First-principles data

According to BEEF-vdW, cubic Cd3 V1 (Pm-3m, cubic) (remark: not the ground state) has a volume of 21.0 Å3/atom.

According to PBEsol, orthorhombic Cd1 Ga3 (Cmmm, orthorhombic) (under uniaxial strain of -1% in the [010] direction) has a volume of 18.7 Å3/atom.

At the PBEsol level, CrRhPtPd (P4mm) shows a volume of 13.7 Å3/atom.

As measured, unstrained GaSe (P63mc) has a volume of 24.41 Å³/atom (diffraction). According to PET-OMAD-S+D3(BJ) (machine-learned potential), δ-GaSe (P63mc) (-2.4% uniaxial strain along [1-100]) has a volume of 22.6 Å3/atom.